First-principles data

DFT (r2SCAN) predicts that Ta21Se4S3 (Cm) has an average surface energy of the equilibrium crystal shape of 0.61 J/m^2, a proportion of the equilibrium particle surface occupied by the dominant facet type of 76 %, a flatness of the equilibrium crystal shape of 6.56, a Wulff shape elongation of 1.01, a sphericity of the Wulff shape of 0.55 and a formation energy of a 5 nm nanoparticle of -0.227 eV per atom.
r2SCAN+rVV10 gives PbIn2O4 (Pnma) an enthalpy of formation of -1.7 eV per atom.
DFT (r2SCAN) predicts that Ba2Ca13Pt6In3 (C2/m) has a G of 19 GPa and an E-modulus of 48 GPa.
DFT (r2SCAN) predicts that Ti3C2As (P-3m1) has a cell volume per atom of 12 Å3/atom.
DFT-PBEsol predicts that the (11-21) surface of La3Mg3Ni2Al (P-62m) (no spin) has a surface energy of 1.0 J/m^2.
When AgAlO2 (P63/mmc) is measured, the volume is 11.09 Å³/atom (diffraction). DFT (r2SCAN) predicts that delafossite AgAlO2 (R-3m) has a cell volume per atom of 11 Å3/atom.
DFT (r2SCAN) predicts that Sr2CoRuO6 (P4/mbm) has a net magnetization of 0.6 μ_B/atom.
DFT (r2SCAN) gives a LiBaSr2Mg2CuP4(11-21) slab (P3) a surface energy of 0.7 J/m^2.
DFT (r2SCAN) gives Na4V2O7 (P212121) a calculated electronic band gap of 4.1 eV.
DFT (r2SCAN) gives a ZrNbGaGe3(10-1) slab (C2) a surface energy of 1.5 J/m^2.
an optimally tuned hybrid (PBE-based, with a spin-orbit correction) predicts that As4S5 (P21/m) has a min. direct gap minus Eg (optimally tuned hybrid DFT) of 0.27 eV.
DFT (r2SCAN) predicts that Na3Fe6Co18SiP14 (Cmm2) has a net magnetization of 0.0 μ_B/atom.